When V3O4 in I41/amd is calculated with DFT-HSE06, the calculated smallest direct gap is 1.43 eV, the mass per unit volume is 4.83 g/cm³ and the E_hull (compound itself excluded from the hull) is 4 meV atom⁻¹.
When Ca1 Ir5 Si3 in P4/mmm, tetragonal is calculated with DFT-r2SCAN, the volume per atom is 15.3 A^3/atom.
When ZrTi2Si in Cmcm is calculated with DFT-r2SCAN, the net magnetization is 0.00 μB per atom.
We ran DFT-r2SCAN on N4 Nb5 in Pmn2_1, orthorhombic and found that its mass per unit volume is 8.28 g/cm³, its E_hull (compound itself excluded from the hull) is 52 meV atom⁻¹, its E_coh is 6.89 eV/atom and its DOS at the Fermi level is 0.27 per eV per atom.
When lanthanum cobalt oxide (LaCoO3) in R-3c, rhombohedral is calculated with r²SCAN+U, the E(lowest non-altermagnetic order) − E(lowest altermagnetic order) is -47.7 meV per magnetic atom.
When bismuth orthovanadate (BiVO4) in P3_121, trigonal is calculated with DFT-r2SCAN, the ΔEf is -1.99 eV/atom.
When Cu3 Mo1 in P-1, triclinic is calculated with DFT-r2SCAN, the volume per atom is 12.6 A^3/atom.
We ran r²SCAN+U on Mn1 O5 Sc1 Ti1 in Pbam, orthorhombic and found that its volume per atom is 10.9 A^3/atom.
When the (100) face of Ag1 P1 Se1 in Pnma, orthorhombic is calculated with r²SCAN+rVV10, the work function Φ is 4.53 eV.
When NiSi (Pnma) is measured, the highest zone-centre phonon is 398 cm⁻¹ (film, Raman scattering at room temperature). We ran PET-MAD, harmonic, on a structure that the potential relaxed and DFT didn't on NiSi in P63/mmc and found that its lowest Γ-point optical phonon frequency from a machine-learned potential (negative if imaginary) is 186 1/cm, its maximum phonon frequency at Γ from a machine-learned interatomic potential (no NAC) is 356 1/cm, its minimum phonon frequency over cell-doubling q-points with a machine-learned interatomic potential (negative values denote imaginary frequencies) is -116 1/cm, its imaginary soft-mode frequency from an ML potential (most negative value, 0 if none) is -116 1/cm and its maximum phonon frequency (machine-learning potential) is 394 1/cm.
We ran DFT-r2SCAN on Eu3Cu2Se4 in C2/m and found that its volume per atom is 24.7 A^3/atom.
When Ba2 Cu2 Se3 in R-3m, rhombohedral is calculated with DFT-r2SCAN, the calculated smallest direct gap is 0.98 eV.